DFT results

As measured, Co3Nb (C15, Fd-3m) has a saturation moment per atom of 0.128 μB. At the DFT (PBEsol) level, hexagonal Co₃Nb [#186] shows a net magnetization of 0.5 μB/atom. When SrC2 (I4/mmm) is measured, the volume is 19.09 Å³/atom (diffraction). At the r2SCAN meta-GGA level, strontium carbide-I shows an average volume per atom of 19 A^3/atom. According to r2SCAN0, Li2Mo2O5(SeO3)2 [Pmn21] (on the r2SCAN structure) has a calculated bandgap of 4.7 eV. At the PBE0 level, rhombohedral sulfur (remark: it relaxed far from the starting structure) shows a calculated minimum direct energy gap of 4.63 eV. At the MS2 level, orthorhombic HgYCsSe₃ [#63] shows a formation enthalpy of -1.4 eV per atom. In the lab, Mg(OH)2 (P-3m1) shows a C33 of 46.3 GPa (brucite, trigonal, single crystal, 300 K, Brillouin scattering) and a C44 of 21.7 GPa (brucite, trigonal, single crystal, 300 K, Brillouin scattering). At the BEEF-vdW level, brucite (magnesium hydroxide) shows a c33 of 21.3 GPa, a c44 of 13.9 GPa and a c66 of 49.8 GPa. Measurements on AgAlSe2 (I-42d) find a volume of 23.83 Å³/atom (diffraction). At the rVV10 level, chalcopyrite silver aluminum selenide [#122] shows an average volume per atom of 26 A^3/atom. In the lab, SiAs2 (Pa-3) shows a = 6.023 Å (diffraction). At the r2SCANh level, pyrite-type SiAs2 [Pa-3] shows an a-axis lattice constant of 6.031 Å. Experiment gives Bi2Te3 (R-3m) a bulk modulus of 28.1 GPa (powder, equation-of-state fit below 3.2 GPa). At the PBEsol, Reuss's bound, as under hydrostatic pressure level, rhombohedral Bi2Te3 [R-3m] shows a compression modulus of 33 GPa. According to PBE0, Rb2CuVS4 [Fddd] has a formation enthalpy of -1.2 eV per atom. Measurements on ZnGeAs2 (I-42d) find a volume of 22.40 Å³/atom (diffraction). According to r2SCAN meta-GGA, chalcopyrite zinc germanium arsenide has an average volume per atom of 23 A^3/atom. According to mTASK, monoclinic KSi₂P₃ [#15] (at the r²SCAN equilibrium geometry) has a calculated bandgap of 1.9 eV. In the lab, Ir2Sc (Fd-3m) shows a volume of 16.53 Å³/atom (diffraction). According to B3LYP, C15 Ir₂Sc has an average volume per atom of 17 A^3/atom. Measurements on SrHfO3 (Pnma) find a = 4.069 Å (perovskite, pseudocubic one-formula cell, on the paper's own axes). According to DFT (PBE), orthorhombic strontium hafnate (SrHfO₃) [#62] has an a-axis lattice constant of 5.847 Å, a lattice constant b of 8.223 Å and a lattice parameter c of 5.805 Å. According to HSE06, corrected for spin-orbit coupling, KSbSe2 [P-1] has a calculated bandgap of 1.8 eV. Measurements on CdCl2 (R-3m) find a band gap of 6.4 eV (single crystal, near-normal-incidence reflectance). According to CAM-B3LYP, rhombohedral cadmium chloride (CdCl₂) [#166] (structure from r2SCAN with the rVV10 vdW correction) has a calculated bandgap of 7.8 eV. In the lab, CsSCN (Pnma) shows a volume of 26.31 Å³/atom (diffraction). At the SCAN level, CsSCN [Pnma] shows an average volume per atom of 26 A^3/atom. As measured, Pr2O3 (P321) has a volume of 15.40 Å³/atom (diffraction). At the r2SCAN0 level, A-type Pr2O3 [P-3m1] shows an average volume per atom of 16 A^3/atom. When Ni2TiGa (Fm-3m) is measured, the volume is 12.71 Å³/atom (diffraction). At the vdW-DF-cx level, Heusler Ni2TiGa [Fm-3m] shows an average volume per atom of 12 A^3/atom. In experiments on Be2B (Fm-3m), a = 4.67 Å (cubic). At the revTPSS level, antifluorite diberyllium boride shows an a-axis lattice constant of 4.558 Å. Experimentally, HgSe (F-43m) has a highest zone-centre phonon of 132 cm⁻¹ (far-infrared reflectivity). At the vdW-DF-cx level, tiemannite (mercury selenide) (remark: without LO-TO splitting) shows an ω_max(Γ) of 122 cm-1. In experiments on CuSbS2 (Pnma), a = 6.021, b = 3.802, c = 14.501 Å (orthorhombic chalcostibite, powder XRD, on the paper's own axes). According to HSEsol, chalcostibite copper antimony disulfide has an a-axis lattice constant of 5.982 Å, a lattice constant b of 3.762 Å and a lattice parameter c of 14.327 Å. According to RPBE, fcc calcium has a net magnetization of 0.0 μB/atom. In the lab, Ba3Zr2S7 (P42/mnm) shows a band gap of 1.28 eV (single crystal, 295 K, photoluminescence peak). According to HSE06 hybrid DFT, Ba3Zr2S7 [P42/mnm] has a calculated bandgap of 1.6 eV.